DFT results

r2SCAN+rVV10 run on orthorhombic AlInAu2Se4 in #23 finished: theoretical band gap = 1.57 eV
DFT-r2SCAN run on monoclinic AlPtLa in #11 finished: theoretical band gap = 0.00 eV
r2SCAN+rVV10 run on orthorhombic Ca3Na2Cl8 in #47 finished: theoretical band gap = 3.18 eV
r2SCAN+D4 run on monoclinic MoSCl3 in #15 finished: theoretical band gap = 1.69 eV
DFT-r2SCAN run on tetragonal Hf2GeSb3 in #115 finished: theoretical band gap = 0.00 eV
DFT-HSE06 run on zincblende GaAs finished: theoretical band gap = 1.36 eV [expt.: band gap = 1.42 eV (zincblende, 300 K, spectroscopic ellipsometry)]
DFT-HSE06 run on YBi3Se3S3 in C2/m finished: theoretical band gap = 1.49 eV
HSEsol run on cubic PtBa in #225 finished: theoretical band gap = 0.23 eV
DFT-HSE06 run on orthorhombic Rh4CaP2 in #65 finished: theoretical band gap = 0.00 eV
DFT-HSE06 run on layered NbLiO2 finished: theoretical band gap = 2.44 eV
an optimally tuned hybrid with spin-orbit coupling run on orthorhombic Cu3PSeS3 in #31 finished: theoretical band gap = 1.97 eV [expt.: band gap = 2.06 eV (photoelectrochemical analysis)]
DFT-HSE06 run on monoclinic CsBSe3 in #9 finished: theoretical band gap = 2.63 eV
r2SCAN+rVV10 run on tetragonal NbTaRu2K4O12 in #123 finished: theoretical band gap = 0.00 eV
DFT-HSE06 run on Ra2MgUO6 in R-3m finished: theoretical band gap = 3.76 eV
DFT-HSE06 run on cubic InKRb2Cl6 in #225 finished: theoretical band gap = 5.22 eV
DFT-HSE06 run on SrPbBr4 in I41/amd finished: theoretical band gap = 4.20 eV
DFT-HSE06 run on trigonal Sc2Sb3Te3I9 in #157 finished: theoretical band gap = 1.76 eV
DFT-r2SCAN run on ScNbO4 in I41/a finished: theoretical band gap = 3.84 eV [expt.: ScNbO4 (P2/c): optical gap = 4.8 eV (from a fit with excitons, not a Tauc plot, at room temperature, by diffuse reflectance, on a powder)]
DFT-PBE run on Li12Si2B3 in P6/mmm finished: theoretical band gap = 0.00 eV
DFT-r2SCAN run on cubic Rh2ScSi in #225 finished: theoretical band gap = 0.00 eV
DFT-r2SCAN run on monoclinic Rh3RuNa2B4 in #5 finished: theoretical band gap = 0.00 eV
DFT-HSE06 run on tetragonal Ga2LiNaS4 in #82 finished: theoretical band gap = 4.07 eV
r2SCANh run on YBS3 in P21 finished: theoretical band gap = 2.66 eV
evGW0 run on K2B12H12 in Fm-3 finished: theoretical band gap = 8.47 eV